Computed values

When AlB2N3 (space group Cmc21) is calculated with LDA, the calculated smallest direct gap is 4.588 eV.
When ordered Mg0.5Hg0.5S (space group R-3m) is calculated with r2SCAN, the formation energy is -0.9 eV per atom.
Measurements on TiNi (P21/m) find a volume of 13.70 Å³/atom (diffraction). When B19 TiNi is calculated with HISS, the volume is 13 Å³ per atom.
We ran PET-OMat-S (machine-learned potential) on the Zr-Fe-Ir-In compound ZrFeIrIn (space group F-43m) and found that its bulk modulus is 153 GPa.